formula & space group & system & expt. & theory & remark & result \\
\hline
MnPS3 & C2/m & - & ordered moment 4.43 μB (monoclinic layered, antiferromagnetic, for Mn, neutron powder diffraction) & LDA+U & - & highest spin moment of any atom 4.387 Bohr magnetons \\
Fe$_3$Pd & R$\bar{3}$m & - & - & PW91 & - & electronic density of states near the Fermi level (within about 0.2 eV) 0.902 states/eV per atom; mean magnitude of the group velocity on the Fermi surface 2.994 10⁵ m/s; spin polarization near the Fermi level -57.05 %; highest spin moment of any atom 2.758 Bohr magnetons \\
AgInTe2 & I-42d & - & - & PBE & - & min. optical phonon freq. at Γ (imag. as negative) 31.44 cm⁻¹ \\
InBSi & P63/mmc & - & - & PBE & - & enthalpy of formation 0.3 eV/atom \\
Pt$_3$Sc$_2$Si$_2$ & Pbam & - & - & PBE & - & electronic density of states near the Fermi level (within about 0.4 eV) 0.236 states/eV per atom \\
MoSe$_2$ (molybdenum diselenide) & - & atomically thin sheet, in-plane ε$_{xx}$ = ε$_{yy}$ = -2% & - & PBEsol & without LO-TO splitting & ω$_{max}$(Γ) 361 cm⁻¹ \\
CuAu-I-type NiMn & - & - & - & PBE & doubtful: the run may have ended in a false, metastable or unconverged electronic or spin state & electronic density of states near the Fermi level (within about 0.4 eV) 0.899 states/eV per atom; highest spin moment of any atom 3.034 Bohr magnetons \\
Si$_2$AlMo$_2$N$_5$ & R3m & - & - & HSE06 & - & calculated E$_{gap}$ 0.0 eV \\
rock-salt lead selenide & - & - & shear modulus 26.2 GPa (isotropic average of measured elastic constants), Young's modulus 65.2 GPa (rock salt, ultrasonic sound velocity), C11 123.7 GPa (300 K), C12 19.3 GPa (300 K), C44 15.53 GPa (cubic, single crystal, 298 K) & PBEsol & - & G$_H$ 30.49 GPa; E$_{VRH}$ 77.02 GPa; elastic stiffness constant C$_{11}$ 139.3 GPa; elastic stiffness constant C$_{12}$ 11.55 GPa; elastic stiffness constant C$_{44}$ 17.66 GPa \\
Ga$_2$Ni$_3$Tm & P6/mmm & - & - & PBE & - & atomic volume 15 A^3/atom \\
Zn3Sb2 & P42/nmc & - & - & r²SCAN & - & electronic density of states near the Fermi level (within about 0.4 eV) 0.090 states/eV per atom \\
VTiTa$_2$O$_8$ & Imm2 & - & - & PBE & - & total magnetic moment per atom 0.2 μB per atom \\